Compound, Space group, System, lab value, Functional, Remark, Result
Cd4PbTe5, R-3m, at 3 GPa, -, hybrid DFT (HSE06), doubtful, mean density of states in a window of roughly ±0.2 eV centred on EF 0.146 states/eV per atom
tetragonal scandium chromium carbide ScCr₄C₄, "I4/m, no. 87", at 2 GPa, -, WC, -, mean density of states in a window of roughly ±0.2 eV centred on EF 0.770 states/eV per atom
tetragonal hafnium manganese arsenide HfMn₂As₂, "I4/mmm, no. 139", "+1% biaxial strain in the (110) plane, other dimensions held", -, hybrid DFT (HSE06), -, mean density of states in a window of roughly ±0.2 eV centred on EF 0.454 states/eV per atom; strain energy 3.876 meV per atom; avg. in-plane stress (+ = tension) 4.101 GPa
orthorhombic intermetallic Mo₂Co₅Ir, "Amm2, no. 38", -, -, SevenNet-l3i5 (machine-learned potential), -, lowest zone-centre optic mode frequency (negative when imaginary) 66.26 cm-1
rhombohedral intermetallic BaPb₃, "R3̄m, no. 166", +1.6% biaxial strain in the (0001) plane, "unstrained BaPb3 (R-3m): band gap = 0 eV (a metal, no gap)", DFT (PBEsol), -, computed band gap 0.00 eV
tetragonal Sc₂Ag₂Cu₂InGa, "P4̄m2, no. 115", -, -, DFT-LDA, -, mean density of states in a window of roughly ±0.2 eV centred on EF 0.361 states/eV per atom
monoclinic intermetallic TaMo₆Cr, "Cm, no. 8", -, -, HSE12s, doubtful: it includes the strain energy of another functional's geometry, total energy with respect to the Cmmm-ordered phase -10.01 meV per atom
In2Al2PSb3, P-4m2, -, -, hybrid DFT (HSE06), doubtful: it includes the strain energy of another functional's geometry, formation energy per atom -0.26 eV/atom